Calculated properties

Crystal & Symmetry & Case & Functional & Remark & Result & measured \\
\hline
HfTi$_2$NbN$_4$ & Pmm2 & - & GGA-PBE & - & average DOS within approximately ±0.4 eV of the Fermi level 0.420 states/eV per atom & - \\
kesterite copper zinc tin sulfide & - & Hg atom occupying a Zn lattice site, 1 in 4 & GGA-PBEsol & - & a-axis length 5.407 angstrom; unit cell dimension c 10.83 angstrom; average nearest-neighbor distance at the 4-coordinate dopant site 2.523 angstrom; atomic volume change ΔΩ/Ω$_0$ 1.772 % & - \\
Ga$_4$P$_3$N & P-43m & neutral Ga on the P site, 32-atom cell & GGA-PBE & - & average DOS within approximately ±0.4 eV of the Fermi level 0.097 states/eV per atom & - \\
Ti$_2$CrN$_3$ & P-3m1 & (10-10) face, 10.3 Å film & DFT-LDA & - & average DOS within approximately ±0.2 eV of the Fermi level 0.463 states/eV per atom; spin polarization near E$_F$ 12.55 %; maximum local spin moment 1.828 Bohr magnetons & - \\
Si$_3$C & R-3m & neutral vacant Si site (next to 4 Si), 32-atom cell & r²SCAN & - & average outward relaxation of the first-neighbor shell around the defect -0.358 angstrom; largest displacement of a host atom 0.403 angstrom & - \\
TaAsCl & R3m & two-dimensional structure, 1 layer & PBE+D3(BJ) & doubtful & WF 4.97 eV & - \\
InGaMgO4 & R3m & - & GGA-PBE & - & atomic volume 12.1 A^3/atom & - \\
HfMoC & P3m1 & Zr atom occupying a Hf lattice site, 1 in 9 & GGA-PBE & - & average DOS within approximately ±0.4 eV of the Fermi level 0.618 states/eV per atom & - \\
Ti$_3$VCo$_8$Sn$_4$ & Pm-3m & - & WC & doubtful: it includes the strain energy of another functional's geometry & mixing enthalpy with respect to Fm-3m VCo$_2$Sn and Fm-3m TiCo$_2$Sn -1.438 meV/atom & - \\
Au & Im-3m & (110) surface, 6.9 Å film & DFT-LDA & doubtful & average DOS within approximately ±0.2 eV of the Fermi level 0.302 states/eV per atom & - \\
Ba2HfTaO6 & P4/mmm & Cl substituting for O (next to 1 Hf and 1 Ta), 1 in 18 & GGA-PBE & - & energy of substitution 4.87 eV & - \\
In$_3$P$_2$As & Imm2 & - & PBE+D3(BJ) & doubtful: it includes the strain energy of another functional's geometry & enthalpy of formation -0.18 eV atom⁻¹ & - \\
NiHgAl$_4$ & R-3m & (11-20) face, 6.2 Å film & GGA-PBEsol & - & WF 4.53 eV & - \\
In2AlSb2As & P3m1 & (11-20) surface, 8.9 Å film & DFT-LDA & - & conduction band minimum below the vacuum level 4.07 eV & - \\
TaNb2N3 & R32 & - & PET-MAD-S 1.6 (machine-learned potential) & - & atomic volume 10.9 A^3/atom & - \\
A-type yttrium(III) oxide & P-3m1 & - & GGA-PBEsol & - & atomic volume 13.2 A^3/atom & Y2O3 (Ia-3): volume = 14.81 Å³/atom (diffraction) \\
Hf$_3$ZrO$_8$ & Pmm2 & - & GGA-PBE & - & a-axis length 3.610 angstrom; unit-cell edge length b 7.217 angstrom; unit cell dimension c 5.248 angstrom & - \\
dhcp elemental silver & - & - & PET-OMat-S (machine-learned potential) & - & atomic volume 17.8 A^3/atom & volume = 18.04 Å³/atom (diffraction) \\
titanium monosilicide & Cmmm & (010) face, 12.6 Å film & r2SCAN+rVV10 & - & specific surface energy 1.43 J/m² & - \\
GaAl$_2$N$_3$ & P-3m1 & (11-20) face, 5.8 Å film & PBEsol+D3 & - & conduction band minimum below the vacuum level 4.42 eV & - \\
WMoSi$_4$ & C2/m & (100) face, 7.8 Å film & GGA-PBE & - & average DOS within approximately ±0.2 eV of the Fermi level 0.479 states/eV per atom & - \\
hexagonal-diamond Ge & P63/mmc & (11-20) surface, 6.0 Å film, hydrogen-capped & r²SCAN & - & calculated electronic band gap 2.25 eV & - \\
Ga$_5$P$_2$As$_3$ & Imm2 & (100) face, 7.9 Å film & WC & - & calculated E$_g$^dir 1.114 eV & bulk GaAs0.6P0.4 (alloy, F-43m): band gap = 1.91 eV (300 K) \\
CoPtNi & P3m1 & neutral vacant Ni site, 27-atom cell & GGA-PBEsol & - & average DOS within approximately ±0.4 eV of the Fermi level 1.207 states/eV per atom; spin polarization near E$_F$ -64.70 %; total spin moment m$_s$ of the cell 23.9 Bohr magnetons; maximum local spin moment 1.902 Bohr magnetons & - \\
ZnCdO2 & P4/mmm & (110) surface, 6.8 Å film & LDA+U & - & average DOS within approximately ±0.2 eV of the Fermi level 0.069 states/eV per atom & - \\
scheelite-type PbWO4 & I41/a & (001) surface, 6.1 Å film & HSE06@PBE & - & calculated electronic band gap 4.93 eV & bulk PbWO4 (scheelite, I41/a): band gap = 3.9 eV \\
Cd$_2$MgZn$_7$Te$_{10}$ & Pm & - & SevenNet-l3i5 (machine-learned potential) & - & enthalpy of formation -0.51 eV atom⁻¹ & - \\
Fe$_2$PtNi$_9$ & P-3m1 & (0001) face, 18.6 Å film & PET-OMat-S (machine-learned potential) & - & specific surface energy 2.20 J/m² & - \\
InGa3N4 & Pm & - & HSE06@PBE & - & calculated width of the largest electronic gap close to E$_F$ 1.932 eV; calculated HOMO-LUMO gap 1.932 eV & In0.25Ga0.75N (alloy, wurtzite, P63mc): band gap = 2.71 eV (film, spectroscopic ellipsometry) \\
Sn3SeTe2 & C2/m & (010) surface, 13.1 Å film & r²SCAN & - & calculated electronic band gap 0.69 eV & - \\
hexagonal close-packed yttrium & - & - & PET-OMat-S (machine-learned potential) & - & atomic volume 32.9 A^3/atom & volume = 33.79 Å³/atom (diffraction) \\
CaSiTe$_3$ & R3m & two-dimensional structure, 1 layer & r2SCAN+rVV10 & doubtful & WF 4.89 eV & - \\